Simulation summary

InAlO3 (Pm-3m, cubic), at 3 GPa
functional: DFT (PBE)
mean atomic volume: 10 Å^3/atom

WTaFe2 (Fm-3m, cubic)
functional: EAM (force field)
mean atomic volume: 14 Å^3/atom

WO3 (P4/nmm), -4.5% biaxial strain in the (110) plane
functional: MACE-MPA-0 (machine-learned potential)
remark: doubtful
mean atomic volume: 13 Å^3/atom
expt.: unstrained WO3 (P4/nmm): volume = 13.83 Å³/atom (diffraction)

Li2NbSe2 (P-4m2, tetragonal), +2.4% biaxial strain in the (001) plane
functional: BLYP
mean atomic volume: 23 Å^3/atom

Ag3Au2InSn2 (Pm, monoclinic), -1.6% uniaxial strain along [001]
functional: DFT (PBEsol)
mean atomic volume: 20 Å^3/atom

CuBiH4 (Cmmm, orthorhombic), at 1 GPa
functional: r2SCAN+D3(BJ)-ATM
mean atomic volume: 11 Å^3/atom

ordered Sn0.5Ge0.5Se2 (P21/c, monoclinic)
functional: DFT (PBEsol)
mean atomic volume: 26 Å^3/atom

ordered AlP0.25As0.25Sb0.5 (Cm, monoclinic)
functional: MACE-MPA-0+D3(BJ) (machine-learned potential)
mean atomic volume: 25 Å^3/atom

FeCoB2 (P21/m, monoclinic), +1.2% biaxial strain in the (010) plane
functional: DFT (PBEsol)
mean atomic volume: 8 Å^3/atom

ordered Hf0.25Zr0.75N (C2/m, monoclinic), -2.4% uniaxial strain along [100]
functional: PET-OMat-S (machine-learned potential)
mean atomic volume: 12 Å^3/atom

ZrCrSi2 (Immm, orthorhombic)
functional: DFT (PBE)
mean atomic volume: 15 Å^3/atom

InNbO2Te2 (P21, monoclinic)
functional: DFT (PBEsol)
mean atomic volume: 21 Å^3/atom

Mg3SeTe2 (Imm2), +1.5% biaxial strain in the (010) plane
functional: r2SCAN meta-GGA
mean atomic volume: 32 Å^3/atom

TiTa2N3 (I4/mmm, tetragonal)
functional: rSCAN
mean atomic volume: 10 Å^3/atom

LaYAl2O6 (R32, rhombohedral)
functional: SevenNet-l3i5+D3(BJ) (machine-learned potential)
mean atomic volume: 11 Å^3/atom

PdFe2Pt4Ni5 (Pmm2, orthorhombic)
functional: MACE-MPA-0 (machine-learned potential)
mean atomic volume: 13 Å^3/atom

Ba2HfZrO6 (P4/mmm), +2.25% uniaxial strain along [001]
functional: PET-MAD-S 1.6+D3(BJ) (machine-learned potential)
mean atomic volume: 15 Å^3/atom

HfTiN (Cmmm, orthorhombic), -0.5% uniaxial strain along [100]
functional: r2SCAN meta-GGA
mean atomic volume: 14 Å^3/atom

ordered AgCoAl0.5Ga0.5O3 (Pmm2, orthorhombic), +2.4% biaxial strain in the (001) plane
functional: DFT (PBE)
remark: not the ground state
mean atomic volume: 12 Å^3/atom

Pb2TiSnO6 (Pmm2)
functional: MACE-MPA-0 (machine-learned potential)
mean atomic volume: 14 Å^3/atom

ordered AlAs0.5Sb0.5 (P3m1, trigonal)
functional: DFT (PBEsol)
mean atomic volume: 26 Å^3/atom

orthorhombic nickel germanide
functional: DFT (PBEsol)
mean atomic volume: 13 Å^3/atom
expt.: volume = 13.40 Å³/atom (diffraction)

ordered TiTa0.5Nb1.5N3 (Cm, monoclinic), +1.2% biaxial strain in the (100) plane
functional: DFT (PBE)
mean atomic volume: 11 Å^3/atom

Sn (P4/nmm), -1% uniaxial strain along [001]
functional: DFT-LDA
mean atomic volume: 27 Å^3/atom
expt.: unstrained Sn (I41/amd): volume = 27.05 Å³/atom (diffraction)

CoGa3 (P42/mnm), +1% uniaxial strain along [100]
functional: DFT (PBE)
mean atomic volume: 16 Å^3/atom
expt.: unstrained CoGa3 (P42/mnm): volume = 15.60 Å³/atom (diffraction)

ordered ZnS0.5Se0.5 (P3m1, trigonal)
functional: r2SCAN meta-GGA
mean atomic volume: 21 Å^3/atom

W2MoGeSi5 (Cm, monoclinic), -1.5% uniaxial strain along [001]
functional: optB88-vdW
mean atomic volume: 14 Å^3/atom

Hg2ZnS2Se (P3m1, trigonal), -3% uniaxial strain along [1-100]
functional: DFT (PBE)
mean atomic volume: 25 Å^3/atom

Pd3Au3Sn2 (Pmm2, orthorhombic), -1.6% biaxial strain in the (001) plane
functional: DFT (PBEsol)
mean atomic volume: 17 Å^3/atom

Gd2CuO4 (gadolinium cuprate) (I4/mmm, tetragonal), +1.5% biaxial strain in the (001) plane
functional: DFT (PBE)
mean atomic volume: 13 Å^3/atom
expt.: unstrained Gd2CuO4 (I4/mmm): volume = 12.75 Å³/atom (diffraction)

CoNi3B2 (C2, monoclinic), -2.4% biaxial strain in the (100) plane
functional: DFT (PBE)
mean atomic volume: 9 Å^3/atom

ZrSnO4 (P-3m1, trigonal), -1.5% biaxial strain in the (0001) plane
functional: PET-OMat-S+D3(BJ) (machine-learned potential)
mean atomic volume: 14 Å^3/atom